First-principles data

1. rhombohedral BiCuP2Te6 (R-3): r²SCAN+rVV10 density ρ 5.94 g cm⁻³, formation energy with respect to competing phases 132 meV atom⁻¹, cohesive energy (E_coh) 2.87 eV/atom
2. trigonal Ti6ON2 (P-31m): r2SCAN meta-GGA net magnetization 0.0 μ_B/atom
3. tetragonal HfZr3O8 (I-42m): r2SCAN meta-GGA lattice contribution to the thermal conductivity along a at 300 K (Boltzmann transport, r2SCAN functional) 3.79 W/(m K), b-axis κl at T = 300 K obtained by solving the BTE with the r²SCAN functional 3.79 W/(m K), lattice thermal conductivity along the c axis at 300 K (BTE, r2SCAN) 3.03 W/(m K), r2SCAN BTE mean free path Λ50 at 50% thermal conductivity accumulation at 300 K 1.5 nm, κL (avg., isotopically pure, 300 K, r2SCAN-BTE) 3.54 W/(m K), four-phonon contribution to the total scattering rate of heat-carrying phonons at 300 K (BTE, r2SCAN) 13.0 %
4. orthorhombic Ti3WN6 (Cmc2_1): r2SCAN meta-GGA ΔEf -1.1 eV/atom
5. hexagonal BaZnBe2O4 (P-62c): r2SCAN meta-GGA density ρ 4.90 g cm⁻³, formation energy with respect to competing phases 41 meV atom⁻¹, cohesive energy (E_coh) 5.39 eV/atom
6. α-MnMoO4, gap: own, wavelength: 589, thickness: 30: r²SCAN+U with independent particles and r²SCAN+U's gap, where absorption reaches 1 per μm photon energy at which the absorption coefficient reaches 1 μm⁻¹ 2.80 eV
7. ScCrC2 (Pmmn), (011) surface: r2SCAN meta-GGA E_surf 2.0 J/m^2
8. kesterite-type Ag2ZnGeS4, temperature: 300: Boltzmann equation in the hybrid HSE06 orientationally averaged κph at T = 300 K from the BTE with HSE06 force constants 1.11 W/(m K), lowest directional lattice thermal conductivity at 300 K from the Boltzmann transport equation with HSE06 1.02 W/(m K), lattice thermal conductivity anisotropy ratio κ_max/κ_min at 300 K (BTE, HSE06) 1.14, HSE06-BTE average phonon linewidth normalized by frequency at 300 K 3.96 %, wave-like tunneling fraction of κL at 300 K from the Boltzmann transport equation with HSE06 10.21 %
9. monoclinic CaY2Te4 (C2/m): r2SCAN meta-GGA shear elastic modulus 21 GPa, modulus of elasticity in tension 51 GPa
10. orthorhombic InAl2N3 (Cmc2_1): HSEsol calculated band gap 3.6 eV
11. A15 Mo3Ge (Pm-3n): r²SCAN, quasi-harmonic to first order r²SCAN orientation-averaged coefficient of linear thermal expansion at 300 K 6.4 10⁻⁶/K, r2SCAN average linear TEC in the range 300–1000 K 6.8 10⁻⁶/K, mode-averaged Grüneisen parameter at 300 K calculated with the r²SCAN functional 1.86, (∂P/∂T)_V at 300 K (r2SCAN) 4.81 MPa/K
12. orthorhombic ScCrOSe2 (Pnma): HSE06 hybrid DFT calculated smallest direct gap 1.85 eV, calculated band gap with SOC 1.37 eV
13. CaGa6Te10 (C2): r²SCAN+rVV10 B0 23 GPa; vs lab value: CaGa6Te10 (filled beta-Mn type, CaGa6Te10 type, R32): bulk modulus = 19.8 GPa (ceramic, 298 K, ultrasonic)
14. orthorhombic SbAsSe3 (Pnma): r²SCAN+rVV10 ΔEf -0.2 eV/atom
15. B1 LiCl: strained cells' levels (r²SCAN, without spin-orbit coupling) electron DP constant 5.4 eV
16. ZrNb3In2C2 (P3m1): r2SCAN meta-GGA density ρ 7.91 g cm⁻³, formation energy with respect to competing phases 13 meV atom⁻¹, cohesive energy (E_coh) 6.23 eV/atom, density of states at the Fermi level 0.33 per eV per atom
17. trigonal BaRu2O6 (P-31m): r2SCAN meta-GGA calculated smallest direct gap 0.99 eV
18. orthorhombic Sc3AgO (Imma), temperature: 300: r2SCAN meta-GGA (remark: without scattering by electrons; metallic, and in good metals electrons carry most of the heat; the lattice part leaves out scattering by electrons, so may be too high) lattice thermal conductivity along the most conductive direction at 300 K (BTE, r2SCAN) 7.48 W/(m K), κL (avg., isotopically pure, 300 K, r2SCAN-BTE) 6.77 W/(m K), lattice contribution to the thermal conductivity along a at 300 K (Boltzmann transport, r2SCAN functional) 7.48 W/(m K), b-axis κl at T = 300 K obtained by solving the BTE with the r²SCAN functional 6.33 W/(m K), lattice thermal conductivity along the c axis at 300 K (BTE, r2SCAN) 6.45 W/(m K)
19. tetragonal La4Sn2O (I4/mmm): r²SCAN, from the optical spectrum free-carrier plasma energy 2.18 eV
20. Ca3SnSe4 (R-3m), temperature: 600, bands: hse06, carriers: holes, doping: 19: AMSET without the carriers' screening of phonons (r²SCAN's bands fitted to HSE06's, with spin-orbit coupling) S (AMSET, p = 10¹⁹ cm⁻³, T = 600 K) 385 μV/K, p-type PF_max (AMSET, 600 K) 1.9 μW/(cm K²), peak thermoelectric power factor (PF) for holes along the most favorable axis calculated with AMSET at 600 K 3.4 μW/(cm K²), thermoelectric power factor (PF) anisotropy ratio, best/worst axis, with hole doping optimized for the best axis (AMSET, T = 600 K) 55.4, peak p-type ZT at 600 K with an assumed lattice thermal conductivity 0.10
21. rhombohedral CsBaBr3 (R3c): r²SCAN+rVV10 ΔEf -2.3 eV/atom
22. CsLaZnTe3 (Cmcm): HSE06 hybrid DFT calculated band gap 2.3 eV; vs lab value: band gap = 2.12 eV (orthorhombic, approximate)
23. monoclinic Cu2TiTe3 (C2/m): r²SCAN+rVV10 visible light transmission (VLT) at 10 nm film thickness 31 %, quasi-static Q_LSPR (−ε1/ε2) at 633 nm 0.00, reflectance at 633 nm 43 %, ΔR between polarizations at 633 nm 2 points
24. CaCuF4 (I4/mcm): Boltzmann equation in r²SCAN+U (remark: without scattering by spins) ratio of maximum to minimum directional lattice thermal conductivity at 300 K from the Boltzmann transport equation with r2SCAN+U 1.08, minimum over directions of the lattice thermal conductivity κl at 300 K from Boltzmann transport using r2SCAN with a Hubbard U correction 4.60 W/(m K), average κ_lat (r2SCAN+U, 300 K) 4.72 W/(m K)
25. orthorhombic K2ZnSe2 (Ibam): r²SCAN+rVV10 lattice thermal conductivity along the most conductive direction at 300 K (BTE, r2SCAN) 1.94 W/(m K)
26. triclinic Cu5Au4Al (1 2 2) (P-1): r2SCAN meta-GGA work function φ 4.9 eV
27. chalcopyrite-type ZnGeP2 (1 1 0): r2SCAN meta-GGA E_surf 0.9 J/m^2
28. rhombohedral GaGeTe (R-3m): MPB, on r²SCAN+rVV10 with the gap of HSE06 smallest centre-to-centre separation of a waveguide pair at λ = 1550 nm 1049 nm
29. hexagonal Pd2Si: r2SCAN meta-GGA ΔEf -0.7 eV/atom; vs lab value: formation enthalpy = -240 kJ/mol (298 K)
30. trigonal Ga7Pb2 (P-31m): Meep, on r²SCAN wire-grid polarisation extinction ratio for 248 nm light 17.6 dB, WGP transmission T (λ = 248 nm) 58 %
31. half-Heusler LiMgBi: r²SCAN+rVV10 density ρ 5.19 g cm⁻³, formation energy with respect to competing phases -78 meV atom⁻¹, cohesive energy (E_coh) 2.52 eV/atom
32. tetragonal In4Se (1 0 1) (I4/m): r²SCAN+rVV10 (remark: perhaps lowered by a distortion) E_surf 0.4 J/m^2